formula	symmetry	case	method	remark	result	experimental value
Tl₂PdF₃Br	Amm2	-	HSE	doubtful	hole mass (harmonic mean over directions) 1.351 m_e	-
PVO₄	Cmcm	-	MACE-MPA-0 (machine-learned potential)	-	volume 10.4 Å³ per atom	volume 10.65 Å³/atom (diffraction)
MoWCr₄	Pmma	-	r²SCAN	doubtful: it includes the strain energy of another functional's geometry	formation energy 0.29 eV per atom	-
CsVN₂	Fd3̄m	-	HSE	-	Poisson's ratio (Hill average) 0.310; longitudinal speed of sound in a polycrystal 6.193 km/s; transverse speed of sound in a polycrystal 3.250 km/s; elastic Debye temperature 415.0 K	-
Mg₃PN₃	P6₃/mmc	-	r²SCAN-L	-	volume 12.9 Å³ per atom	-
Cd₆SSe₂Te₃	Pmm2	-	GGA-PBEsol	-	formation energy -0.46 eV per atom	-
Sn₂ZnO₃	P2₁/m	-	HSE	-	theoretical band gap 1.28 eV	-
GaAl₃BN₅	R3m	-	GGA-PBEsol	-	hole mass (harmonic mean over directions) 0.668 m_e	-
RuO₄	C2/c	pressure: 1 GPa	r²SCAN+D3(BJ)	-	volume 13.8 Å³ per atom	-
GdOCl	P4/nmm	ε_[001] = +1.5%, uniaxial	HSE	-	theoretical band gap 5.98 eV	-
NbAu2	P6/mmm	-	GGA-PBEsol	-	elastic Debye temperature 280.8 K	-
C₈H₁₀Sb₂	P2₁/c	-	CHGNet 0.3.0+D3(BJ) (machine-learned potential)	doubtful: it relaxed to a cell whose proportions differ from the given one's by over 8%	lowest optical phonon at the zone centre (negative if imaginary) 36.23 cm⁻¹	-